Ca5Ga2As6 (Pbam): calculated and measured properties

Density
- calculated, r2SCAN: 4.22 g/cm³
- calculated, r2SCAN+rVV10: 4.28 g/cm³
- calculated, HSE06: 4.2 g/cm³
- measured: 4.11 g/cm³ (orthorhombic, directly measured)

Volume
- calculated, HSE06: 24.03 Å³/atom
- calculated, PBEsol: 23.41 Å³/atom
- calculated, PET-OMAD-S (machine-learned potential): 23.22 Å³/atom
- calculated, r2SCAN: 23.89 Å³/atom
- calculated, MACE-MPA-0 (machine-learned potential): 24.49 Å³/atom
- calculated, r2SCAN+rVV10: 23.57 Å³/atom
- measured: 23.90 Å³/atom (diffraction)